Simulation summary

[HSE] ZnHfN₂ (zinc hafnium nitride) (P6₃mc, no. 186): calculated Eg (direct) = 3.76 eV
[r²SCAN] BaLaCoO₄ (barium lanthanum cobalt oxide) (I4mm, no. 107): formation energy per atom = -2.62 eV per atom
[r²SCAN] Fe-Al compound Fe₃Al₁₀ (P6₃/mmc, no. 194), no spin: volume per atom = 13.9 Å³/atom
[r²SCAN] MnFeS₂ (manganese iron sulfide) (P4̄m2, no. 115): formation energy per atom = -0.80 eV per atom
[GGA-PBE] PbS₂O₇ (C2/c, no. 15): formation energy per atom = -1.31 eV per atom
[r²SCAN] Rb₂CoO₃ (rubidium cobalt oxide) (Cmcm, no. 63): mass density = 3.88 g/cm3, atomisation energy per atom = 3.91 eV per atom
[GGA-PBE] NbBeB (niobium beryllium boride) (P6₃/mmc, no. 194): mass density = 6.18 g/cm3, energy above the convex hull of competing phases = 9 meV atom⁻¹, atomisation energy per atom = 6.32 eV per atom, density of states at the Fermi level = 0.13 per eV per atom
[HSE] Magnéli phase V₄O₇: net spin moment = 0.55 μB/atom
[HSE] K₂PdH₆ (potassium palladium hydride) (Fm3̄m, no. 225): calculated Eg (direct) = 4.54 eV
[r²SCAN+rVV10] NbNi₅I₂ (niobium nickel iodide) (I4/mmm, no. 139): maximum on-site magnetic moment = 0.48 Bohr magnetons, saturation magnetisation μ_0M_s = 0.00 T, magnitude of the spin polarization at the Fermi level = 0.0 %, lowest energy among non-FM spin configurations, referenced to FM = -16.6 meV per magnetic atom
[DD-RSH-CAM with spin-orbit coupling] Cs₃TlCl₆ (cesium thallium chloride) (R3̄c, no. 167): calculated DD-RSH-CAM minimum direct gap minus fundamental gap = 0.00 eV
[r²SCAN] TaVH2Se4 (P-6m2): volume per atom = 16.9 Å³/atom
[PBEsol+DMFT at 600 K] NiPO₄ (C2/c, no. 15), double counting: following, kelvin: 600: share of the density of states projected onto magnetic ions at the poorer edge of that gap = 52 %
[r²SCAN] Nb-Al compound NbAl₂ (Cmcm, no. 63): net spin moment = 0.00 μB/atom
[r²SCAN+U] Li₂MnF₄ (lithium manganese fluoride) (P2₁/c, no. 14): volume per atom = 11.9 Å³/atom
[G₀W₀@r²SCAN] WMoO6 (P3), start: r²SCAN: minimum over k of Ec(k) − Ev(k) in r2SCAN-based G0W0 = 3.71 eV, r2SCAN-based G0W0 direct–fundamental gap difference = 0.02 eV
[r²SCAN+rVV10] K3SbSe4 (I-43m): volume per atom = 31.1 Å³/atom [lab value: K3SbSe4 (R3c): volume 31.74 Å³/atom (diffraction)]
[GGA-PBEsol] Rb₄Pb₃P₄S₁₅ (P1, no. 1): mass density = 3.65 g/cm3
[G₀W₀@HSE06] BaAl₂S₄ (barium aluminum sulfide) (Fdd2, no. 43), start: HSE06: minimum direct energy gap Eg from HSE06-based G₀W₀ = 5.25 eV, G0W0 offset of the lowest direct gap above the band gap (HSE06 starting point) = 0.00 eV [lab value: BaAl2S4 (cubic, Pa-3): band gap 4.1 eV]
[r²SCAN] GeF2 (Cmc21): formation energy per atom = -2.13 eV per atom [lab value: GeF2 (P212121): formation enthalpy -157.3 kcal/mol (single crystal, 298 K, fluorine bomb calorimetry)]
[r²SCAN+rVV10] Co₃FeSe₈ (cobalt iron selenide) (P2/m, no. 10): volume per atom = 16.9 Å³/atom
[r²SCAN] Cu2GaBS4 (I-4): formation energy per atom = -0.57 eV per atom
[r²SCAN] Lu-Mn-Fe compound Lu₂Mn₃Fe (Ama2, no. 40): formation energy per atom = -0.04 eV per atom
[r²SCAN] AcMn2As2 (I4/mmm): formation energy per atom = -0.94 eV per atom
[r²SCAN] ScAlB2O6 (C2/c): calculated Eg (direct) = 4.95 eV
[r²SCAN] Ta-Co-Be compound Ta₃Co₈Be₃ (Fm3̄m, no. 225), no spin: calculated bandgap energy = 0.00 eV
[r²SCAN0] RbBeSiF₇ (P3m1, no. 156): net spin moment = 0.00 μB/atom
[HSEsol] CsGaI4 (Pnma): volume per atom = 47.5 Å³/atom
[r²SCAN] (H₃O)Na₃(SO₄)₂·H₂O (P1, no. 1): formation energy per atom = -1.54 eV per atom
[r²SCAN] Fe₇RhN (iron rhodium nitride) (P4₂/mmc, no. 131): volume per atom = 11.6 Å³/atom
[a learned potential, on a structure that the potential relaxed and DFT didn't] Lu2S (Pnma): volume after relaxation with a machine-learning interatomic potential instead of DFT = 22.09 Å³/atom, E_f (MLIP energy and geometry, not DFT-relaxed) = -1.243 eV per atom, MLP-predicted formation energy with respect to competing phases for a structure relaxed by the MLP only, without DFT = 169 meV atom⁻¹
[r²SCAN] PdPtSe₂ (palladium platinum selenide) (Pmmm, no. 47): formation energy per atom = -0.37 eV per atom